Computed values

According to DFT-r2SCAN, BaAl2As2O7 [R32] has a volume of 16.4 Å³/atom.
At the r2SCAN+rVV10 level, Cs5Nb2S4Br9 [Immm] shows a volume of 33.6 Å³/atom.
At the r2SCAN+rVV10 level, Ba2N [R-3m] shows a volume of 34.7 Å³/atom. Experimentally, it has a volume of 35.03 Å³/atom (293 K, diffraction).
At the DFT-r2SCAN level, MgWO4 [P2/c] shows a volume of 12.2 Å³/atom. When it is measured, the volume is 11.00 Å³/atom (diffraction).
At the DFT-r2SCAN level, La2Hf2O7 [Cmc2_1] shows a volume of 14.6 Å³/atom.
According to r2SCAN+U, MnV2O5 [Cmcm] has a volume of 11.4 Å³/atom.
At the DFT-r2SCAN level, La2Zr2O5S2 [I4/mmm] shows a volume of 18.0 Å³/atom.
At the DFT-r2SCAN level, Ba3FeN3 [P63/m] shows a volume of 22.6 Å³/atom.
At the r2SCAN+rVV10 level, Rb2LiAlBi2 [Ibam] shows a volume of 33.5 Å³/atom.
According to DFT-r2SCAN, YbRu2Si2 [I4/mmm] has a volume of 16.5 Å³/atom.
According to DFT-r2SCAN, YbAu2Si2 [I4/mmm] has a volume of 18.5 Å³/atom.
According to DFT-r2SCAN, AsPO5 [P2_12_12_1] has a volume of 11.3 Å³/atom. When it is measured, the volume is 11.14 Å³/atom (diffraction).
According to r2SCAN+rVV10, Sn3(BF4)F5 [P21/c] has a volume of 15.1 Å³/atom. In the lab, it shows a volume of 16.17 Å³/atom (diffraction).
At the DFT-r2SCAN level, AuIrF6 [P-1] shows a volume of 14.2 Å³/atom.
According to DFT-r2SCAN, KLu3F10 [P63mc] has a volume of 13.0 Å³/atom. In experiments on it, the volume is 13.16 Å³/atom (293 K, diffraction).
At the r2SCAN+U level, CaCr(PO4)2 [C2/m] shows a volume of 11.7 Å³/atom.
At the DFT-r2SCAN level, FeTh2S5 [C2/c] shows a volume of 21.6 Å³/atom.
According to r2SCAN+rVV10, CaSn4Te5 [I4/mmm] has a volume of 31.9 Å³/atom.
According to DFT-r2SCAN, Sr6ScRu2O12 [C2/m] has a volume of 14.1 Å³/atom.
At the DFT-r2SCAN level, Ca3CrN3 [Cmcm] shows a volume of 15.4 Å³/atom. Experimentally, Ca3CrN3 (Cmcm) has a volume of 15.72 Å³/atom (diffraction).
At the DFT-r2SCAN level, double perovskite Sr2InSbO6 shows a volume of 13.4 Å³/atom.
At the r2SCAN+rVV10 level, BaAgAuSnSe4 [C2] shows a volume of 28.4 Å³/atom.
At the DFT-r2SCAN level, LaScGe2O7 [C2] shows a volume of 13.7 Å³/atom.
According to DFT-r2SCAN, KNb4O5F [P4/mmm] has a volume of 13.2 Å³/atom. When it is measured, the volume is 13.15 Å³/atom (diffraction).